{"compound": "B20 PtAl", "lab value": "a = 4.863 Å (FeSi type, powder XRD with LaB6 standard)", "method": "rVV10", "lattice constant a [Å]": 4.954}
{"compound": "euclase (BeAlSiO4(OH))", "method": "r2SCAN meta-GGA", "electronic permittivity": 2.74}